Calculated properties

rock-salt lead sulphide, at the r2SCAN+rVV10 geometry by HSE06 hybrid DFT → computed band gap 0.84 eV [measured: band gap = 0.41 eV (powder, diffuse reflectance)]